Calculated properties

monoclinic Ga2SSeTe (space group Cc); r²SCAN; volume 27.5 Å³/atom
hemusite (Cu6MoS8Sn), +5.4% shear strain between [110] and [001]; LDA (remark: doubtful: the differences between the cells may be largely numerical noise or rounding); me* 0.19 m_0
rhombohedral ordered ScSe0.2S0.8 (space group R-3m); MS-PBEl; volume 18.6 Å³/atom
tetragonal Cu4IrNi3 (space group I4/mmm), at 15 GPa; HSE; magnetic moment per atom 0.33 Bohr magnetons per atom
tetragonal Al2Co2FeIrTi2 (space group P-4m2); GGA-PBEsol; magnetic moment per atom 0.12 Bohr magnetons per atom
monoclinic Co2Ti5 (space group C2/c), at 10 GPa; HSEsol (remark: doubtful: the cell's symmetry or starting geometry may have kept it from a lower structure); density of states within about 0.4 eV of the Fermi energy 0.482 states/eV per atom
orthorhombic CsKMgPb (space group Ama2); HSE (remark: doubtful: it includes the strain energy of another functional's geometry); energy relative to the P21/m phase 8.69 meV per atom
Ta4Rh (space group I4/m), +3% biaxial strain in the (001) plane, other dimensions held; r²SCAN; ⟨dNN⟩ 2.856 Å; shortest bond length from Ta to its first coordination sphere 2.856 Å; maximum first-shell Ta–neighbour separation r_max 2.890 Å
monoclinic Hg3S3TeZn (space group Pm); MACE-MPA-0 (machine-learned potential); bulk modulus K 43 GPa
tetragonal CH4N2Se (space group P4/nmm), at 2 GPa; SOGGA11; directional harmonic mean hole mass ⟨1/mh*⟩⁻¹ 2.177 m_0
orthorhombic Ir2Nb3Zr3 (space group Pmm2), on the lattice of Ti3Nb3Ir2; PBEsol+DMFT; largest long-lived d-shell local moment in the paramagnetic state 0.078 μB; largest equal-time local magnetic moment of any d shell 1.724 μB; ratio of the quasiparticle effective mass to the band mass 1.042
r-BN (space group R3m); B3LYP; theoretical direct band gap 6.468 eV [measured: BN (hexagonal layered, P63/mmc): smallest direct gap 6.36 eV (film, 300 K, photocurrent excitation spectroscopy)]
tetragonal Pt3V (space group I4/mmm), on the lattice of VAg3; r2SCAN-L; magnetic moment per atom 0.27 Bohr magnetons per atom [measured: unstrained Pt3V (I4/mmm): saturation moment per atom 0.025 μB (4.2 K, high-field magnetization to 150 kOe)]
monoclinic Ca2SrTe3 (space group C2/c); optPBE-vdW; formation energy per atom -1.76 eV/atom
tetragonal AlAu4Mg3 (space group I4/mmm); r²SCAN; formation energy per atom -0.56 eV/atom
rhombohedral AlGa3O8Zn2 (space group R-3m); revTPSS; me* 0.25 m_0
tetragonal O4TaY (space group P-4m2), at 10 GPa; r²SCAN; ΔV/V -4.610 %
PbZn7O8 (space group P3m1); GGA-PBEsol; me* 0.64 m_0
orthorhombic Br2Li5N (space group Immm), -1.5% biaxial strain in the (001) plane; GGA-PBEsol; volume 16.5 Å³/atom
monoclinic PtS6Te2 (space group C2/m), +1.5% uniaxial strain along [010], other dimensions held; HSE06+D3; ⟨dNN⟩ 2.432 Å; shortest bond length from Pt to its first coordination sphere 2.352 Å; maximum first-shell Pt–neighbour separation r_max 2.382 Å
monoclinic MoW5 (space group C2/m); optB88-vdW; density of states within about 0.2 eV of the Fermi energy 0.504 states/eV per atom
Rb2CuAuCl2Br4 (space group I4/mmm); HSE; a-axis length 7.644 Å; lattice parameter c 10.93 Å; mass per unit volume 4.274 g/cm^3; ⟨dNN⟩ 2.644 Å
orthorhombic HgS3Se2Zn4 (space group Imm2), -2.4% biaxial strain in the (100) plane; r²SCAN; theoretical direct band gap 1.440 eV
tetragonal CuGe2LuNi (space group I-4m2); MACE-MPA-0 (machine-learned potential); bulk modulus K 121 GPa
tetragonal LaPb2PtSi (space group I4mm); WC; density of states within about 0.2 eV of the Fermi energy 0.322 states/eV per atom
ZrNiSb (space group Cmcm); revTPSS; density of states within about 0.2 eV of the Fermi energy 0.715 states/eV per atom
rhombohedral P3Sb (space group R3); r²SCAN; median photon energy of the optical transitions 2.539 eV
trigonal Co5Mn3Pd2 (space group P3m1); r²SCAN; magnetic moment per atom 2.12 Bohr magnetons per atom
orthorhombic CrIr3Mn2 (space group Amm2); MACE-MPA-0 (machine-learned potential); min. optical phonon freq. at Γ (imag. as negative) 89.36 cm⁻¹
orthorhombic CHfN2Nb3 (space group Imm2); PBEsol+DMFT; largest long-lived d-shell local moment in the paramagnetic state 0.105 μB; largest equal-time local magnetic moment of any d shell 1.672 μB; ratio of the quasiparticle effective mass to the band mass 1.086
tetragonal RuSi2 (space group P4/mmm); HSE (remark: doubtful: it includes the strain energy of another functional's geometry); formation energy per atom -0.55 eV/atom [measured: RuSi2 (phase not stated): formation enthalpy -16 kcal/mol (298 K)]
orthorhombic Al2B2Mn3 (space group Cmmm), spins alternating (001) planes; GGA-PBEsol; density of states within about 0.4 eV of the Fermi energy 0.698 states/eV per atom; largest local magnetic moment (spin contribution) 1.370 μB; E − EFM (FM-initialized reference) 24.74 meV per Mn atom